DFT results

When Mg2ZnCl6 (space group C2/m) is calculated with PET-OMat-S+D3(BJ) (machine-learned potential), the arithmetic mean of the Voigt and Reuss shear moduli is 14.66 GPa and the modulus of elasticity (Hill average) is 37.06 GPa. We ran PET-MAD-S 1.6 (machine-learned potential) on tetragonal WMoCuAl5 (space group P4/mmm, #123) and found that its arithmetic mean of the Voigt and Reuss shear moduli is 101.2 GPa, its modulus of elasticity (Hill average) is 248.4 GPa, its elastic stiffness c11 is 253.4 GPa, its elastic stiffness c12 is 148.6 GPa, its elastic stiffness c13 is 72.03 GPa and its elastic stiffness c33 is 278.3 GPa. We ran PET-OMat-S (machine-learned potential) on orthorhombic InGaN2 (space group Pmn2_1, #31) and found that its arithmetic mean of the Voigt and Reuss shear moduli is 76.00 GPa and its modulus of elasticity (Hill average) is 192.6 GPa. We ran r2SCAN on cubic CsRbCd2Br6 (space group Fm-3m, #225) and found that its arithmetic mean of the Voigt and Reuss shear moduli is 13.83 GPa, its modulus of elasticity (Hill average) is 35.88 GPa, its highest phonon frequency at q = 0 for the cell used in the calculation is 185.7 1/cm, its polycrystalline Poisson's ratio ν (Hill average) is 0.298, its longitudinal sound velocity vl (polycrystalline) is 3.252 km s⁻¹ and its transverse elastic wave velocity in the polycrystal is 1.746 km s⁻¹. We ran PET-MAD-S 1.6 (machine-learned potential) on orthorhombic TaNbN2 (space group Pmm2, #25) and found that its arithmetic mean of the Voigt and Reuss shear moduli is 214.6 GPa, its modulus of elasticity (Hill average) is 510.7 GPa and its polycrystalline Poisson's ratio ν (Hill average) is 0.190. When monoclinic Sn2ZnO3 (space group P2_1/m, #11) is calculated with PBE+D3(BJ), the arithmetic mean of the Voigt and Reuss shear moduli is 18.34 GPa, the modulus of elasticity (Hill average) is 46.05 GPa and the polycrystalline Poisson's ratio ν (Hill average) is 0.256. When Cd4Se3S (space group P-43m) is calculated with PBE+D3, the arithmetic mean of the Voigt and Reuss shear moduli is 14.08 GPa, the modulus of elasticity (Hill average) is 38.77 GPa, the mixing energy relative to CdSe and CdS in the F-43m structure is 4.083 meV/atom, the polycrystalline Poisson's ratio ν (Hill average) is 0.377, the longitudinal sound velocity vl (polycrystalline) is 3.654 km s⁻¹ and the transverse elastic wave velocity in the polycrystal is 1.624 km s⁻¹. We ran PET-OMat-S (machine-learned potential) on monoclinic Mg3ZnCd2Te6 (space group Cm, #8) and found that its arithmetic mean of the Voigt and Reuss shear moduli is 13.37 GPa, its modulus of elasticity (Hill average) is 35.57 GPa, its highest phonon frequency at q = 0 for the cell used in the calculation is 245.9 1/cm, its mixing energy relative to MgCdTe2 and MgZnTe2 in the R3m structure is -2.027 meV/atom, its polycrystalline Poisson's ratio ν (Hill average) is 0.330 and its longitudinal sound velocity vl (polycrystalline) is 3.398 km s⁻¹. When AuCu3-type LaSn3 is calculated with PET-OMat-S (machine-learned potential), the arithmetic mean of the Voigt and Reuss shear moduli is 30.39 GPa, the modulus of elasticity (Hill average) is 76.54 GPa, the elastic stiffness c11 is 87.62 GPa, the elastic stiffness c12 is 35.75 GPa, the elastic stiffness c44 is 33.77 GPa and the polycrystalline Poisson's ratio ν (Hill average) is 0.260. When it is measured, the Young's modulus is 64 GPa (nanoindentation), the C11 is 70.5 GPa (295 K, inelastic neutron scattering), the C12 is 42 GPa (295 K, inelastic neutron scattering) and the C44 is 33.5 GPa (295 K, inelastic neutron scattering). When orthorhombic MoWSi4 (space group Cmmm, #65) is calculated with PBEsol, the arithmetic mean of the Voigt and Reuss shear moduli is 195.3 GPa, the modulus of elasticity (Hill average) is 455.2 GPa, the polycrystalline Poisson's ratio ν (Hill average) is 0.165, the longitudinal sound velocity vl (polycrystalline) is 7.735 km s⁻¹, the transverse elastic wave velocity in the polycrystal is 4.899 km s⁻¹ and the θD from the mean sound velocity is 676.6 K. When rhombohedral Ga2ScAlSe6 (space group R3, #146) is calculated with PET-MAD-S 1.6+D3(BJ) (machine-learned potential), the arithmetic mean of the Voigt and Reuss shear moduli is 22.74 GPa, the modulus of elasticity (Hill average) is 62.00 GPa, the highest phonon frequency at q = 0 for the cell used in the calculation is 301.9 1/cm, the polycrystalline Poisson's ratio ν (Hill average) is 0.363, the longitudinal sound velocity vl (polycrystalline) is 4.482 km s⁻¹ and the transverse elastic wave velocity in the polycrystal is 2.078 km s⁻¹. When monoclinic Li6AsPO8 (space group Pm, #6) is calculated with r2SCAN, the arithmetic mean of the Voigt and Reuss shear moduli is 43.29 GPa, the modulus of elasticity (Hill average) is 108.7 GPa, the highest phonon frequency at q = 0 for the cell used in the calculation is 1025 1/cm, the polycrystalline Poisson's ratio ν (Hill average) is 0.255, the longitudinal sound velocity vl (polycrystalline) is 6.775 km s⁻¹ and the transverse elastic wave velocity in the polycrystal is 3.884 km s⁻¹. We ran SevenNet-0 (machine-learned potential) on monoclinic Fe3Ni4 (space group C2/m, #12) and found that its arithmetic mean of the Voigt and Reuss shear moduli is 39.36 GPa, its modulus of elasticity (Hill average) is 101.3 GPa, its polycrystalline Poisson's ratio ν (Hill average) is 0.287, its longitudinal sound velocity vl (polycrystalline) is 3.902 km s⁻¹, its transverse elastic wave velocity in the polycrystal is 2.132 km s⁻¹ and its θD from the mean sound velocity is 318.1 K. We ran PET-OMAD-S+D3(BJ) (machine-learned potential) on monoclinic ZrTiN2Cl2 (space group P2/m, #10) and found that its arithmetic mean of the Voigt and Reuss shear moduli is 27.33 GPa, its modulus of elasticity (Hill average) is 71.92 GPa and its polycrystalline Poisson's ratio ν (Hill average) is 0.316. We ran GFN1-xTB (tight binding) on monoclinic B6P5As (space group Cm, #8) and found that its arithmetic mean of the Voigt and Reuss shear moduli is 133.8 GPa, its modulus of elasticity (Hill average) is 314.3 GPa, its polycrystalline Poisson's ratio ν (Hill average) is 0.174 and its empirical-model Hv is 20.21 GPa. When α-Ga2O3 (space group R-3c, #167) is calculated with r2SCAN, the arithmetic mean of the Voigt and Reuss shear moduli is 103.8 GPa, the modulus of elasticity (Hill average) is 271.4 GPa, the elastic stiffness c11 is 412.0 GPa, the elastic stiffness c12 is 186.6 GPa, the elastic stiffness c13 is 137.3 GPa and the elastic stiffness c33 is 376.9 GPa. In the lab, Ga2O3 (R-3c) shows a Young's modulus of 283.4 GPa (film, (0001) face, nanoindentation). In the lab, Ga2O3 (β, C2/m) shows a shear modulus of 88 GPa (298 K, Voigt average of measured single-crystal stiffnesses). We ran PET-OMat-S (machine-learned potential) on orthorhombic Si3C (space group Imm2, #44) and found that its arithmetic mean of the Voigt and Reuss shear moduli is 77.55 GPa, its modulus of elasticity (Hill average) is 192.7 GPa, its enthalpy of mixing ΔH_mix with respect to pure P63/mmc silicon and P63/mmc carbon is 116.3 meV/atom, its polycrystalline Poisson's ratio ν (Hill average) is 0.243, its empirical-model Hv is 11.71 GPa and its longitudinal sound velocity vl (polycrystalline) is 9.255 km s⁻¹. When KNa3H4 (space group Pm-3m) is calculated with PBEsol+D3, the arithmetic mean of the Voigt and Reuss shear moduli is 16.06 GPa, the modulus of elasticity (Hill average) is 37.80 GPa, the mixing energy relative to NaH and KH in the Fm-3m structure is 49.14 meV/atom, the polycrystalline Poisson's ratio ν (Hill average) is 0.177, the longitudinal sound velocity vl (polycrystalline) is 5.274 km s⁻¹ and the transverse elastic wave velocity in the polycrystal is 3.305 km s⁻¹. We ran PET-MAD-S 1.6+D3(BJ) (machine-learned potential) on monoclinic HfZrCl8 (space group P2, #3) and found that its arithmetic mean of the Voigt and Reuss shear moduli is 7.92 GPa, its modulus of elasticity (Hill average) is 19.58 GPa, its highest phonon frequency at q = 0 for the cell used in the calculation is 395.6 1/cm, its mixing energy relative to HfCl4 and ZrCl4 in the P2/c structure is -0.408 meV/atom and its polycrystalline Poisson's ratio ν (Hill average) is 0.236. We ran SevenNet-l3i5 (machine-learned potential) on monoclinic AlGa2Nb3N8 (space group Pm, #6) and found that its arithmetic mean of the Voigt and Reuss shear moduli is 30.22 GPa, its modulus of elasticity (Hill average) is 84.33 GPa, its highest phonon frequency at q = 0 for the cell used in the calculation is 863.4 1/cm, its mixing energy relative to Ga3Nb3N8 and Al3Nb3N8 in the P-6 structure is 0.819 meV/atom, its polycrystalline Poisson's ratio ν (Hill average) is 0.395 and its longitudinal sound velocity vl (polycrystalline) is 6.249 km s⁻¹. When triclinic Al5In3Ga4As12 (space group P1, #1) is calculated with PET-OMat-S (machine-learned potential), the arithmetic mean of the Voigt and Reuss shear moduli is 34.23 GPa, the modulus of elasticity (Hill average) is 86.11 GPa, the highest phonon frequency at q = 0 for the cell used in the calculation is 351.6 1/cm and the mixing energy relative to In2GaAs3 and Al2GaAs3 in the Cm structure is 5.215 meV/atom. When Ti2Zr3N5 (space group Immm) is calculated with PET-OMat-S (machine-learned potential), the arithmetic mean of the Voigt and Reuss shear moduli is 135.9 GPa, the modulus of elasticity (Hill average) is 343.9 GPa, the highest phonon frequency at q = 0 for the cell used in the calculation is 528.9 1/cm, the polycrystalline Poisson's ratio ν (Hill average) is 0.266, the longitudinal sound velocity vl (polycrystalline) is 8.078 km s⁻¹ and the transverse elastic wave velocity in the polycrystal is 4.563 km s⁻¹. We ran PBE on triclinic Ga7As3PSb3 (space group P1, #1) and found that its arithmetic mean of the Voigt and Reuss shear moduli is 34.40 GPa, its modulus of elasticity (Hill average) is 84.68 GPa, its highest phonon frequency at q = 0 for the cell used in the calculation is 321.1 1/cm, its mixing energy relative to Ga7As4Sb3 and Ga7P4Sb3 in the R3 structure is 1.348 meV/atom, its polycrystalline Poisson's ratio ν (Hill average) is 0.231 and its empirical-model Hv is 5.194 GPa. We ran GFN1-xTB (tight binding) on GaAl5AsP5 (space group Pmm2) and found that its arithmetic mean of the Voigt and Reuss shear moduli is 35.83 GPa, its modulus of elasticity (Hill average) is 91.83 GPa, its highest phonon frequency at q = 0 for the cell used in the calculation is 414.3 1/cm, its mixing energy relative to GaAl5As6 and GaAl5P6 in the Pmm2 structure is -15.56 meV/atom, its polycrystalline Poisson's ratio ν (Hill average) is 0.281 and its empirical-model Hv is 5.410 GPa. When ScInAl2O6 (space group R3) is calculated with MACE-MPA-0 (machine-learned potential), the arithmetic mean of the Voigt and Reuss shear moduli is 96.72 GPa, the modulus of elasticity (Hill average) is 243.8 GPa, the highest phonon frequency at q = 0 for the cell used in the calculation is 668.7 1/cm, the mixing energy relative to ScAlO3 and InAlO3 in the R3c structure is 7.011 meV/atom, the polycrystalline Poisson's ratio ν (Hill average) is 0.261 and the longitudinal sound velocity vl (polycrystalline) is 7.734 km s⁻¹. We ran MACE-MPA-0 (machine-learned potential) on MgCdZnO3 (space group C2/m) and found that its arithmetic mean of the Voigt and Reuss shear moduli is 52.52 GPa, its modulus of elasticity (Hill average) is 140.1 GPa, its highest phonon frequency at q = 0 for the cell used in the calculation is 491.3 1/cm, its mixing energy relative to Mg2ZnO3 and Cd2ZnO3 in the C2/m structure is 41.94 meV/atom, its polycrystalline Poisson's ratio ν (Hill average) is 0.334 and its longitudinal sound velocity vl (polycrystalline) is 5.843 km s⁻¹. When trigonal AlGa3Te2Se2 (space group P3m1, #156) is calculated with PET-OMat-S+D3(BJ) (machine-learned potential), the arithmetic mean of the Voigt and Reuss shear moduli is 17.06 GPa, the modulus of elasticity (Hill average) is 42.54 GPa, the highest phonon frequency at q = 0 for the cell used in the calculation is 382.5 1/cm and the mixing energy relative to Ga2TeSe and Al2TeSe in the P-6m2 structure is -16.31 meV/atom. We ran MACE-MPA-0 (machine-learned potential) on monoclinic La4TeS3O4 (space group Cm, #8) and found that its arithmetic mean of the Voigt and Reuss shear moduli is 33.26 GPa, its modulus of elasticity (Hill average) is 88.61 GPa, its highest phonon frequency at q = 0 for the cell used in the calculation is 456.1 1/cm, its mixing energy relative to LaSO and LaTeO in the Cmce structure is -3.082 meV/atom, its polycrystalline Poisson's ratio ν (Hill average) is 0.332 and its longitudinal sound velocity vl (polycrystalline) is 4.833 km s⁻¹. We ran PBEsol on orthorhombic In2GaSb3 (space group Imm2, #44) and found that its arithmetic mean of the Voigt and Reuss shear moduli is 23.18 GPa, its modulus of elasticity (Hill average) is 59.41 GPa, its polycrystalline Poisson's ratio ν (Hill average) is 0.282, its empirical-model Hv is 3.500 GPa, its longitudinal sound velocity vl (polycrystalline) is 3.672 km s⁻¹ and its transverse elastic wave velocity in the polycrystal is 2.025 km s⁻¹. We ran SevenNet-0 (machine-learned potential) on tetragonal Nb2Cr2CN (space group P4mm, #99) and found that its arithmetic mean of the Voigt and Reuss shear moduli is 72.36 GPa, its modulus of elasticity (Hill average) is 198.5 GPa, its elastic stiffness c11 is 342.0 GPa, its elastic stiffness c12 is 273.2 GPa, its elastic stiffness c13 is 191.2 GPa and its elastic stiffness c33 is 337.2 GPa. When trigonal In2GaAl3P6 (space group P31m, #157) is calculated with MACE-MPA-0 (machine-learned potential), the arithmetic mean of the Voigt and Reuss shear moduli is 38.56 GPa, the modulus of elasticity (Hill average) is 100.3 GPa, the highest phonon frequency at q = 0 for the cell used in the calculation is 400.6 1/cm, the mixing energy relative to GaAlP2 and InAlP2 in the P3m1 structure is 0.908 meV/atom, the polycrystalline Poisson's ratio ν (Hill average) is 0.301 and the empirical-model Hv is 5.822 GPa. We ran SevenNet-l3i5 (machine-learned potential) on Sc3InN4 (space group Cmmm) and found that its arithmetic mean of the Voigt and Reuss shear moduli is 106.4 GPa and its modulus of elasticity (Hill average) is 266.9 GPa.